Compound; Space group; Case; Theory; Remark; Result; expt.
ScInAl2N4; P-4m2; at 5 GPa; DD-r2SCANH; -; calculated Eg (direct) 3.814 eV; -
In4GeO8; C2/m; -; HSE06; -; calculated Eg (direct) 2.990 eV; -
KLuO2; P6_3/mmc; -; LDA; -; calculated Eg (direct) 3.808 eV; -
W6PtAl; Pm-3; -; r²SCAN; -; formation enthalpy -0.06 eV atom⁻¹; -
Al2GeSe; I-42d; +3% biaxial strain in the (001) plane; r²SCAN; -; perpendicular strain ε⊥ along the (001) normal -2.834 %; -
cupric oxide; Pca2_1; on the lattice of SnO; PBEsol+DMFT; -; "largest long-lived d-shell local moment in the paramagnetic state 0.800 μ_B; max. instantaneous d moment 0.929 μ_B"; -
WMo2; Cmme; -; r2SCAN+SOC; -; DOS near EF (about ±0.2 eV) 0.508 states/eV per atom; -
MgNbIrZn; F-43m; -; HSE06; -; lowest optical phonon frequency at Γ (imaginary shown as negative) 113.3 cm-1; -
K2Li2SeTe; P4mm; -2.4% uniaxial strain along [110]; HISS; -; "calculated Eg (direct) 3.591 eV; energy difference ΔE with respect to the unstrained lattice 2.145 meV per atom; uniaxial stress (tension positive) -1.073 GPa"; -
Na2In2OSe3; C2; -; HSE06; -; bulk modulus B0 32 GPa; -
MgRhZnGa; F-43m; -; r²SCAN; -; "DOS near EF (about ±0.2 eV) 0.359 states/eV per atom; average electron speed at the Fermi level 8.630 10⁵ m/s; Drude plasma energy ħω_p averaged over directions 6.958 eV; ⟨ρλ⟩ (orientational average) 8.846 10⁻¹⁶ Ω m²"; -
HfTi2SiO8; Imm2; -; r²SCAN; -; formation enthalpy -3.30 eV atom⁻¹; -
CuAl2AsSe2; I-4m2; -; mBJ; -; electron effective mass 0.27 m0; -
ordered Sr0.5Ca0.5Cd; Amm2; -; r²SCAN; -; formation enthalpy -0.32 eV atom⁻¹; -
ordered AlP0.5Sb0.5; Pmc2_1; +0.5% biaxial strain in the (001) plane; PBEsol; -; "lowest optical phonon frequency at Γ (imaginary shown as negative) 50.46 cm-1; average lattice thermal conductivity at 300 K 24.06 W m⁻¹ K⁻¹; mean κ_lat of the monoisotopic crystal at T = 300 K 24.36 W m⁻¹ K⁻¹"; -
NiSbTe; Pmn2_1; -; r²SCAN; -; electron-phonon resistivity at 300 K 19.2 μΩ cm; -
Li2Ca2SbBi; P-6m2; -; optB88-vdW; without LO-TO splitting; top zone-centre optical mode 379 cm-1; -
TiSHI; R3m; -; HSE06+D3; -; lowest optical phonon frequency at Γ (imaginary shown as negative) 137.8 cm-1; -
CdZn2S2Se; C222; +1.5% biaxial strain in the (001) plane; HSE06; -; calculated energy band gap 1.74 eV; -
barium calcium tungstate; I4/m; -; PBEsol; without LO-TO splitting; top zone-centre optical mode 815 cm-1; highest zone-centre phonon 834 cm⁻¹ (powder, Raman)
PtFe2; Fm-3m; -; HSE12s; without LO-TO splitting; top zone-centre optical mode 197 cm-1; -
ZnGaSn; Fmmm; -; PBEsol; -; calculated energy band gap 0.00 eV; -
GaBP2; P3m1; -; RPA@r2SCAN; -; formation enthalpy -0.25 eV atom⁻¹; -
LiO; P-6m2; at 12 GPa; PET-OMAD-S (machine-learned potential); -; cell volume per atom 7.3 Å3/atom; LiO (P63/mmc) at ambient pressure: volume 8.37 Å³/atom (diffraction)